{"compound": "MgCl₂·H₂O", "space_group": "Pnma", "method": "r2SCAN+rVV10", "elastic shear modulus [GPa]": 8, "Young's modulus [GPa]": 21}
{"compound": "Ta₂ZrSe₆", "space_group": "C2/m", "method": "r2SCAN+D4", "elastic shear modulus [GPa]": 25, "Young's modulus [GPa]": 61}
{"compound": "Bi₃SbTe₆", "space_group": "R3m", "method": "r2SCAN+D4", "elastic shear modulus [GPa]": 17, "Young's modulus [GPa]": 43}
{"compound": "Mn₅GeSi₂", "space_group": "Amm2", "method": "DFT-r2SCAN", "elastic shear modulus [GPa]": 81, "Young's modulus [GPa]": 204}
{"compound": "Nb₆Mg₃O₁₁", "space_group": "P3̄m1", "method": "DFT-r2SCAN", "elastic shear modulus [GPa]": 95, "Young's modulus [GPa]": 246}
{"compound": "AlBa₃P₃", "space_group": "Cmce", "method": "DFT-r2SCAN", "elastic shear modulus [GPa]": 20, "Young's modulus [GPa]": 53}
{"compound": "Pt₄Pd₃Mn", "space_group": "I4/mmm", "method": "DFT-r2SCAN", "elastic shear modulus [GPa]": 71, "Young's modulus [GPa]": 191}
{"compound": "cinnabar-type mercuric selenide", "space_group": "P3₂21", "observed": "HgSe (F-43m): shear modulus = 14.8 GPa (isotropic average of measured elastic constants)", "method": "DFT-r2SCAN", "elastic shear modulus [GPa]": 11, "Young's modulus [GPa]": 26}
{"compound": "Au₂SbS₂", "space_group": "C2/m", "method": "r2SCAN+rVV10", "elastic shear modulus [GPa]": 7, "Young's modulus [GPa]": 19}
{"compound": "Be₃Co₄Ta", "space_group": "P4/mmm", "method": "DFT-r2SCAN", "elastic shear modulus [GPa]": 123, "Young's modulus [GPa]": 311}
{"compound": "BSb", "space_group": "F-43m", "method": "DFT-r2SCAN", "elastic shear modulus [GPa]": 92, "Young's modulus [GPa]": 213}
{"compound": "Mo₂VO₆", "space_group": "P4₂/mnm", "method": "DFT-r2SCAN", "elastic shear modulus [GPa]": 125, "Young's modulus [GPa]": 324}